Computed values

LaAu2Si2 [I4/mmm], -1.5% biaxial strain in the (001) plane by PBEsol → volume 19 Å³ per atom [experimental value: unstrained LaAu2Si2 (I4/mmm): volume = 19.15 Å³/atom (diffraction)]
FeSi-type GaPt by PET-OMAD-S (machine-learned potential) → volume 15 Å³ per atom
YPtSb [F-43m] by PBEsol → volume 23 Å³ per atom [experimental value: volume = 23.05 Å³/atom (diffraction)]
tennantite (Cu12As4S13) by PET-OMAD-S (machine-learned potential) → volume 17 Å³ per atom [experimental value: volume = 18.24 Å³/atom (diffraction)]
GeSiO4 [No. 65], at 3 gigapascals by PET-OMat-S (machine-learned potential) → volume 9 Å³ per atom
hcp iridium by LDA → volume 14 Å³ per atom [experimental value: Ir (Fm-3m): volume = 14.15 Å³/atom (diffraction)]
MnAu [No. 221] by PET-OMat-S (machine-learned potential) (remark: not the ground state) → volume 17 Å³ per atom
lithium chloride (LiCl) [No. 186], -0.8% isotropic strain within the (0001) plane by PBEsol → volume 20 Å³ per atom [experimental value: unstrained LiCl (Fm-3m): volume = 17.00 Å³/atom (diffraction)]
Ti6HfN7 [No. 139], +2% isotropic strain within the (001) plane by r2SCAN → volume 10 Å³ per atom
SnGeSi2O8 [No. 5] by PBE+D3(BJ) → volume 14 Å³ per atom
Co3Pd [No. 187] by SCAN → volume 12 Å³ per atom
CuAl [P-6m2] by PET-OMat-S (machine-learned potential) → volume 14 Å³ per atom [experimental value: CuAl (C2/m): volume = 14.03 Å³/atom (diffraction)]
TiHfN2 [No. 12] by PBE → volume 11 Å³ per atom
Co9TbSi4 [No. 140] by PBE → volume 12 Å³ per atom [experimental value: volume = 12.43 Å³/atom (diffraction)]
AlNaCs2Cl6 [No. 225] by PBE → volume 28 Å³ per atom
Hf2ZrTiO8 [R3m], at 8 GPa by r2SCAN → volume 10 Å³ per atom
VHfTaC3 [P3m1], +1% biaxial strain in the (0001) plane by PBE → volume 11 Å³ per atom
CoRu5 [No. 164], +1.5% isotropic strain within the (0001) plane by MACE-MPA-0 (machine-learned potential) → volume 14 Å³ per atom
NiPdCo5 [No. 8], +2% isotropic strain within the (001) plane by MACE-MPA-0 (machine-learned potential) → volume 12 Å³ per atom
Ba2TiVO6 [P4/mmm] by PBEsol → volume 12 Å³ per atom
AlZnLuC2 [No. 115] by PET-OMAD-S (machine-learned potential) → volume 14 Å³ per atom
In3Co2Dy2 [No. 62] by PBE → volume 21 Å³ per atom
rock-salt hafnium carbide by PBEsol → volume 12 Å³ per atom
zinc-blende ZnS [F-43m], +1% uniaxial strain along [110] by WC → volume 20 Å³ per atom [experimental value: unstrained ZnS (F-43m): volume = 19.84 Å³/atom (diffraction)]
Ag3InO2 [No. 166] by PBEsol → volume 18 Å³ per atom
Sb4P3I3 [No. 6] by WC → volume 29 Å³ per atom
MgPbSSe [No. 160] by LDA → volume 29 Å³ per atom
NbTaGa2N4 [No. 187], P-6m2 chemical order, 40% hetero-pairs by PBE → volume 10 Å³ per atom
GeSc2Se2Te2 [I-4m2], -1% biaxial strain in the (001) plane by r2SCAN → volume 26 Å³ per atom
Co4SiGe3 [No. 146], +2% isotropic strain within the (0001) plane by PBE → volume 12 Å³ per atom
Ni2PtIrSi4 [No. 6], -2% isotropic strain within the (100) plane by MACE-MPA-0 (machine-learned potential) → volume 13 Å³ per atom
Mo2W2Ge3Si5 [No. 6] by PBEsol → volume 14 Å³ per atom